Simulation summary

PBEsol gives Lu substituting for Pt in PtAg3 in Pm-3m (1 in 8) a near-Fermi-level density of states (DOS, window half-width ≈ 0.4 eV) of 0.334 states/eV per atom.
HSE06 predicts that a Li substitutional on Sc in rock-salt scandium monoselenide in Fm-3m (1 in 16) has a near-Fermi-level density of states (DOS, window half-width ≈ 0.4 eV) of 0.431 states/eV per atom.
v2-sregTM predicts that the (001) face of Ag2TlAsS4 in I222 (12.1 Å film) has a CBM depth below vacuum of 4.14 eV.
r2SCAN predicts that a neutral Hf-on-In antisite (next to 4 Hf, 4 In and 4 Sc) in Sc2HfIn3 in P4/mmm (24-atom cell) has a near-Fermi-level density of states (DOS, window half-width ≈ 0.4 eV) of 0.818 states/eV per atom.
PBEsol predicts that Ag2Cu2Pd in Amm2 has a near-Fermi-level density of states (DOS, window half-width ≈ 0.4 eV) of 0.297 states/eV per atom and an Ag2Cu3–Ag2Pd3 mixing energy (I4/mmm endmembers as reference) of -50.80 meV atom⁻¹.
r2SCAN gives SrMg2Ag4 in I4/mmm a length of lattice vector a of 7.235 Å, a c-axis length of 5.692 Å, a crystallographic density Dx of 6.328 g/cc, an average nearest-neighbour interatomic distance of 2.859 Å and a shortest interatomic distance of 2.796 Å.
HSE06 gives neutral Ge on the Ir site (site 2 of 3) in Ca2Ir4ZnGe3 in P-4m2 (30-atom cell) a near-Fermi-level density of states (DOS, window half-width ≈ 0.4 eV) of 0.326 states/eV per atom.
HSE06 predicts that the (11-20) face of TlMnSbI6 in P312 (15.0 Å film) has a computed VBM–CBM gap of 3.02 eV.
HISS gives the (010) face of LiFeAl2O6 in C2/m (8.4 Å film) (remark: not the ground state) a largest local spin magnetic moment μ_spin of 2.950 μB.
HISS predicts that a Pt substitutional on Pd (site 3 of 4) in TiPd9Al2 in P4/mmm (1 in 36) has a near-Fermi-level density of states (DOS, window half-width ≈ 0.4 eV) of 0.384 states/eV per atom.
WC gives V4HfTiO10 in Amm2 a largest local spin magnetic moment μ_spin of 1.818 μB.
r2SCAN gives the (001) face of In2BiTe in Cmcm (15.3 Å film) a near-Fermi-level density of states (DOS, window half-width ≈ 0.2 eV) of 0.236 states/eV per atom.
WC predicts that Sn substituting for Al in SrAlSi2 in P-3m1 (12.5% Sn) has a near-Fermi-level density of states (DOS, window half-width ≈ 0.4 eV) of 0.225 states/eV per atom.
r2SCAN gives a neutral Ti monovacancy in TiNb2 in I4/mmm (27-atom cell, Nb-rich) a formation energy E_f of 2.34 eV.
HSE06 gives Hf2MoTi2S5Se5 in Cm a near-Fermi-level density of states (DOS, window half-width ≈ 0.4 eV) of 0.093 states/eV per atom, an electron spin polarization in an energy window around EF of 43.23 % and a largest local spin magnetic moment μ_spin of 1.518 μB.
PET-MAD-S 1.6 (machine-learned potential) gives neutral interstitial F in Ga5AlAs5Sb in Pm (24-atom cell, from the pure elements) a formation energy E_f of -2.63 eV.
r2SCAN gives Y3AuAl3Si2 in P31m a near-Fermi-level density of states (DOS, window half-width ≈ 0.4 eV) of 0.422 states/eV per atom.
PBEsol gives the (110) face of MnRhCoGa in F-43m (6.2 Å film) a net magnetic moment μ of 1.12 Bohr magnetons per atom.
PBEsol predicts that the (11-20) face of GaAlP2 in R-3m (5.8 Å film) has an E_vac − E_VBM of 5.00 eV.
r2SCAN gives the (001) face of Sc3BiTe2 in I4/mmm (8.8 Å film) an E_vac − EF of 3.07 eV.
HSE06 gives neutral S on the Pt site in PtSTe in C2/m (36-atom cell) a near-Fermi-level density of states (DOS, window half-width ≈ 0.4 eV) of 0.175 states/eV per atom.
SOGGA predicts that BaCuGa2 in Cmcm has a computed VBM–CBM gap of 0.00 eV.
LDA predicts that BaTiAsPO8 in P3 (remark: doubtful) has a conduction-band effective mass of 3.52 mₑ.
r2SCAN+SOC gives neutral Y on the Sn site in Y4SnPTe2 in P2/m (32-atom cell, from the pure elements) (remark: doubtful: it includes the strain energy of another functional's geometry) a formation energy E_f of 4.70 eV.
r2SCAN+rVV10 predicts that the (11-20) face of CoCu2Al3 in P3m1 (8.2 Å film) has an E_vac − EF of 4.29 eV.
HSE12 gives Ti2AlN in R3m a near-Fermi-level density of states (DOS, window half-width ≈ 0.4 eV) of 0.308 states/eV per atom.
r2SCAN predicts that a Na substitutional on Ti in ramsdellite titanium dioxide in Pnma (1 in 8) has a net μ_spin per cell of 3 μB and a largest local spin magnetic moment μ_spin of 0.963 μB.
r2SCAN gives CrFeCoGa in F-43m (remark: doubtful) a net magnetic moment μ of 0.50 Bohr magnetons per atom. Measurements on it find a saturation moment per atom of 0.5175 μB (cubic quaternary Heusler, LiMgPdSn type, 8 K, magnetisation isotherm).
r2SCAN+rVV10 gives a neutral As monovacancy in YNbAsO in P4/nmm (32-atom cell) a near-Fermi-level density of states (DOS, window half-width ≈ 0.4 eV) of 0.366 states/eV per atom.
PET-OMAD-S (machine-learned potential) predicts that CaMgAg2Au3 in C2 has an atomic volume of 18.9 Å³ per atom.
r2SCAN gives a La substitutional on Y in YZn6Ga2 in P4/mmm (1 in 4) a near-Fermi-level density of states (DOS, window half-width ≈ 0.4 eV) of 0.218 states/eV per atom.
r2SCAN predicts that Bi substituting for Te (site 5 of 6) in Cd3Zn5Te8 in Pmm2 (1 in 16) (remark: doubtful) has a ΔE_sub of 1.96 eV.